According to HSE06@PBE, the (11-20) face of lutetium fluoride (space group P-3m1) (t_film = 3.9 Å) has a calculated smallest direct gap of 9.977 eV.

According to HSE06@PBE, MoSeTe (space group P-3m1) has a calculated smallest direct gap of 1.820 eV.

According to PBEsol, Na2ClF (space group P4/mmm) has a calculated smallest direct gap of 5.173 eV.

According to HSE06@PBE, the (1 1 0) face of lithium metasilicate (space group Cmc21) (t_film = 13.7 Å) has a calculated smallest direct gap of 6.452 eV.

At the LDA level, a sheet of WMoSe4 (space group Pmma) (4 layers) shows a calculated smallest direct gap of 1.132 eV. As measured, bulk WMoSe4 (alloy, P63/mmc) has a smallest direct gap of 1.6 eV (80 K, reflectance).

According to HSE06, a 2D form of HfPtSSe3 (space group Pm) (1L nanosheet) has a calculated smallest direct gap of 1.572 eV.

At the r2SCAN+rVV10 level, the (11-20) face of MgRuN2 (space group R3m) (t_film = 8.2 Å) (remark: doubtful: the gap is so narrow that the bands may be crossed or inverted) shows a calculated smallest direct gap of 0.273 eV.

According to HSE06, C40 chromium disilicide (space group P6222) has a calculated smallest direct gap of 1.471 eV. In the lab, it shows a smallest direct gap of 0.67 eV (optical absorption).

At the HSE06 level, the (1 0 0) face of In2AlAs3 (space group Imm2) (t_film = 8.4 Å) shows a calculated smallest direct gap of 1.912 eV.

According to HSE06@PBE, a 2D form of CdP2SnS6 (space group R-3) (3L) has a calculated smallest direct gap of 2.335 eV.

At the PBE0@PBE level, a sheet of Mo2SSe3 (space group C2/m) (2 layers) shows a calculated smallest direct gap of 2.572 eV.

According to PBE, a 2D form of 3R-tungsten disulfide (space group R3m) (3L) has a calculated smallest direct gap of 1.736 eV. Measurements on bulk WS2 (3R, R3m) find a smallest direct gap of 2.06 eV (77 K, A exciton transition energy, exciton binding not added).

At the HSE06@PBE level, a 2D form of In2GaAlSe6 (space group Cm) (1L nanosheet) shows a calculated smallest direct gap of 1.921 eV.

At the r2SCAN+rVV10 level, InBP2 (space group R3m) shows a calculated smallest direct gap of 0.462 eV.

According to PBE0@PBE, the (1 1 1) face of vacancy-ordered double perovskite cesium hexachloroplumbate(IV) (t_film = 18.8 Å) has a calculated smallest direct gap of 3.357 eV.

At the HSEsol level, a sheet of tetradymite-type Bi2Te2Se (space group R-3m) (2 layers) shows a calculated smallest direct gap of 0.956 eV. In experiments on Bi2Te2Se (R-3m), the band gap is 0.3 eV (n-type).

According to PBE+D3(BJ), a 2D form of gallium(II) sulfide (space group P-6m2) (4L) has a calculated smallest direct gap of 1.777 eV. In the lab, bulk GaS (P63/mmc) shows a smallest direct gap of 2.92 eV (modulated reflectance at room temperature).

At the PBEsol level, the (11-20) face of Mg3SSeTe (space group P3m1) (t_film = 4.3 Å) shows a calculated smallest direct gap of 3.262 eV.

According to HSE06, the (1 0 0) face of cassiterite (tin dioxide) (t_film = 7.2 Å) has a calculated smallest direct gap of 3.357 eV. As measured, bulk SnO2 (P42/mnm) has a band gap of 3.6 eV (300 K, optical).

At the LDA level, the (11-20) face of PbSiGe2 (space group P3m1) (t_film = 4.2 Å) shows a calculated smallest direct gap of 0.479 eV.

At the PBEsol level, the (0 1 0) face of Sc2TiSiO7 (space group Cm) (t_film = 8.7 Å) shows a calculated smallest direct gap of 3.865 eV.

At the HSE06+D3(BJ) level, MgZn3S3Se (space group Cm) shows a calculated smallest direct gap of 3.198 eV.

According to vdW-DF-cx, ordered Mg0.25Zn0.75O (space group Cm) has a calculated smallest direct gap of 1.458 eV. Experimentally, Mg0.25Zn0.75O (alloy, P63mc) has a band gap of 3.83 eV (film, optical absorption).

According to HSE06@PBE, Ga2InP2As (space group Imm2) has a calculated smallest direct gap of 1.508 eV.